r2SCAN+rVV10 run on monoclinic Pb₂Be(BO₃)₂ (No. 5) finished: density = 6.01 g/cc, E_compound − E_competing phases = 59 meV/atom, crystal binding energy relative to isolated atoms = 5.82 eV per atom
r2SCAN meta-GGA run on Pd2F5 (C2221) finished: maximal altermagnetic spin-splitting energy = 0.21 eV, average altermagnetic (AM) splitting of opposite-spin bands = 0.044 eV, stabilization energy of the best altermagnetic state over the best non-altermagnetic state = 3.1 meV per magnetic atom
r2SCAN meta-GGA run on orthorhombic Li₅GeN₃ (No. 44) finished: average volume per atom = 9.0 Å3/atom
r2SCAN+U run on Ni3FeO4 (Cmmm) finished: largest atom-resolved magnetic moment = 3.42 Bohr magnetons, μ_0M = 0.00 T, energy gain of the FM state over the most stable alternative spin configuration = -92 meV per magnetic atom
r2SCAN meta-GGA run on trigonal K₃OsTa₂O₉ (potassium osmium tantalum oxide) (No. 164) finished: largest atom-resolved magnetic moment = 1.21 Bohr magnetons, μ_0M = 0.00 T, energy gain of the FM state over the most stable alternative spin configuration = -147 meV per magnetic atom
r2SCAN+rVV10 run on triclinic Mn₂Fe₆O₁₁ (manganese iron oxide) (No. 1) finished: total magnetic moment per atom = 0.11 μB per atom
DFT (PBE) run on Y2Ta7Ir3B8 (Pmmm) finished: total magnetic moment per atom = 0.00 μB per atom
HSEsol run on CuPS3 (C2/m) finished: theoretical direct gap E_g^dir = 2.18 eV, density = 3.06 g/cc, E_compound − E_competing phases = 58 meV/atom; vs lab value: CuPS3 (P42/mnm): band gap 2.2 eV (298 K, UV-vis diffuse reflectance)